Simulation summary

When hawleyite (CdS) is calculated with DFT-PBEsol, the mean lattice thermal conductivity at 300 K is 16.06 W/(m K) and the mean lattice thermal conductivity at 300 K with a single isotope of each element is 16.94 W/(m K). Experiment gives CdS (P63mc) a thermal conductivity of 20 W/(m K) (283 K, handbook value). When Sc2AlN3 in P-3m1 is calculated with PET-OMat-S (machine-learned potential), the mean lattice thermal conductivity at 300 K is 17.07 W/(m K), the lattice thermal conductivity across the c axis at 300 K is 17.24 W/(m K), the lattice thermal conductivity along the c axis at 300 K is 16.75 W/(m K) and the mean lattice thermal conductivity at 300 K with a single isotope of each element is 17.08 W/(m K). When zinc blende MgSe is calculated with PET-OMAD-S (machine-learned potential), the mean lattice thermal conductivity at 300 K is 11.65 W/(m K) and the mean lattice thermal conductivity at 300 K with a single isotope of each element is 12.21 W/(m K). We ran PET-OMAD-S (machine-learned potential) on half-Heusler CoSbTi (uniaxial strain ∥ [110]: -3%) and found that its mean lattice thermal conductivity at 300 K is 19.23 W/(m K) and its mean lattice thermal conductivity at 300 K with a single isotope of each element is 19.59 W/(m K). Experimentally, unstrained CoSbTi (half-Heusler, F-43m) has a thermal conductivity of 24 W/(m K) (298 K).